Computed values

Within HSE06+D3, Zr3S2Se3Te (Cm, monoclinic) is found to have a mean interlayer d-spacing of 6.405 Å. Within PBEsol, Cd2BaCs2O4 (C2/m, monoclinic) is found to have a Debye temperature from elastic constants of 213.5 K. Within HSE06, the (11-20) surface of In2Ga2P3As (P3m1) (6.0 Å film) is found to have a CBM depth below vacuum of 4.16 eV. The point defect V_Rh× (site 2 of 3) in Rh4HfLa2Ge3 (P-4m2, tetragonal) (30-atom cell, from the pure elements) was studied in PET-OMat-S (machine-learned potential), where its defect formation enthalpy ΔHf equals 2.10 eV. Within LDA (VWN), Nb2CSe2 (P-3m1, trigonal) is found to have a mean density of states in a window of roughly ±0.4 eV centred on EF of 0.241 states/eV per atom. The (010) surface of Sn4Au2PdCo (C2/m, monoclinic) (6.2 Å film) was studied in WC (remark: doubtful: it includes the strain energy of another functional's geometry), where its surface energy per unit area equals 1.15 J m-2. Within optB86b-vdW, the (001) surface of U2RhC2 (I4/mmm) (18.5 Å film) is found to have a computed E_gap of 0.00 eV. When bulk U2RhC2 (I4/mmm) is measured, the band gap is 0 eV (a metal, no gap). A freestanding sheet of H2Cd2O3 (P-3m1, trigonal) (1 layer) was studied in r²SCAN+D3(BJ), where its cleavage energy equals 0.50 J m-2. The (110) surface of GaAgPtMg (F-43m, cubic) (8.9 Å film) was studied in r2SCAN, where its mean density of states in a window of roughly ±0.2 eV centred on EF equals 0.345 states/eV per atom. Within BEEF-vdW, the point defect V_In× (site 3 of 4) in In11PdLa3 (P4/mmm, tetragonal) (30-atom cell) is found to have a mean density of states in a window of roughly ±0.4 eV centred on EF of 0.508 states/eV per atom. PdBaO3 (C2/m, monoclinic) was studied in PBEsol, where its computed Eg (direct) equals 1.660 eV. ordered Mg0.25Hg0.75S (P-43m, cubic) was studied in HSE06, where its computed E_gap equals 1.37 eV. Within PBEsol+DMFT, the point defect Li_Si in gamma-Ni2SiO4 (1 in 4) is found to have a largest persistent d-electron local moment in the paramagnet of 1.833 μB and a max. d-shell μ_inst of 1.884 μB. Within LDA, the point defect In_Zn (site 6 of 7) in ordered Mg0.125Zn0.875Se0.25Te0.75 (Cm, monoclinic) (1 in 14) is found to have a computed maximum gap around the Fermi energy of 0.777 eV and a computed gap between the highest occupied and lowest unoccupied levels of 0.000 eV. Within PBEsol, the point defect V_La× in La2BaO4 (Cmcm, orthorhombic) (28-atom cell, from the pure elements) is found to have a defect formation enthalpy ΔHf of 11.42 eV. Hf2Te3 (P21/m, monoclinic) was studied in SG4, where its computed E_gap equals 0.00 eV. Within PBEsol+SOC, RuCaSr2O6 (Fm-3m, cubic) (remark: not the ground state) is found to have a magnetic moment per atom of 0.19 μB per atom. Within vdW-DF-C09, ordered Mg0.25Zn0.75Ge0.5Si0.5O3 (P1, triclinic) (remark: doubtful) is found to have a hole conductivity effective mass (directional harmonic mean) of 2.857 m_e. The point defect O_i× in Rh3WMg2 (P4/mmm, tetragonal) (24-atom cell) was studied in HISS, where its mean density of states in a window of roughly ±0.4 eV centred on EF equals 0.392 states/eV per atom. Within HISS+SOC, the (110) surface of Bi2SeO6 (Ccce, orthorhombic) (10.7 Å film) is found to have a CBM depth below vacuum of 3.79 eV. The point defect V_Br× in Tl6SBr4 (P4/mnc, tetragonal) (44-atom cell, from the pure elements) was studied in LDA (remark: doubtful: it includes the strain energy of another functional's geometry), where its defect formation enthalpy ΔHf equals 3.43 eV. Cu8Rh (I4/mmm, tetragonal) was studied in MACE-MPA-0 (machine-learned potential), where its E_form equals 0.00 eV atom⁻¹. The (110) surface of K2Pt (Fm-3m) (10.6 Å film) was studied in HSE06, where its surface energy per unit area equals 0.24 J m-2. Within HSE06, PbInBa2P (P21/m, monoclinic) is found to have a computed Eg (direct) of 0.605 eV. Within PBEsol, Nb substituting for Ti (next to 2 Co, 4 Cu and 8 Ti) in Ti2CoCu (P4mm) (1 in 16) is found to have a mean density of states in a window of roughly ±0.4 eV centred on EF of 1.029 states/eV per atom, a spin polarization near the Fermi level of -14.59 %, a total spin magnetic moment of the cell of 4.667 μB and a maximum site-projected spin moment of 0.656 μB. The point defect Si_Sc× in Sc3Si5 (P31m, trigonal) (24-atom cell, Sc-rich) was studied in MACE-MPA-0 (machine-learned potential), where its defect formation enthalpy ΔHf equals 4.22 eV. The (10-10) surface of SnPdU (P63/mmc, hexagonal) (8.5 Å film) was studied in PBEsol, where its surface energy per unit area equals 1.38 J m-2. As substituting for Se (site 7 of 8) in TaMo3Se8 (Pm) (12.5% As) was studied in r²SCAN+D3(BJ), where its cell length a equals 6.558 Å, its lattice constant b equals 3.344 Å, its length of lattice vector c equals 11.63 Å, its ⟨d⟩ from the doped site to its 3 NNs equals 2.542 Å and its atomic volume change ΔΩ/Ω0 equals -1.246 %. Within PET-MAD-S 1.6+D3(BJ) (machine-learned potential), Cd2MgSTe2 (P3m1, trigonal) is found to have a cell volume per atom of 30.6 A^3/atom. PdPt3S8 (R-3m, rhombohedral) was studied in PET-MAD-S 1.6+D3(BJ) (machine-learned potential), where its C44 equals 13.42 GPa and its polycrystalline Poisson's ratio ν (Hill average) equals 0.300. Within r²SCAN+rVV10, a neutral Sr vacancy (site 2 of 2) in Sr3TiFe2O9 (P-3m1) (45-atom cell, from the pure elements) (remark: doubtful: it includes the strain energy of another functional's geometry) is found to have a defect formation enthalpy ΔHf of 9.08 eV. Within PBEsol, the point defect Co_Au in body-centered cubic Au (1 in 32) is found to have a mean density of states in a window of roughly ±0.4 eV centred on EF of 0.372 states/eV per atom, a spin polarization near the Fermi level of -24.62 % and a maximum site-projected spin moment of 1.848 μB.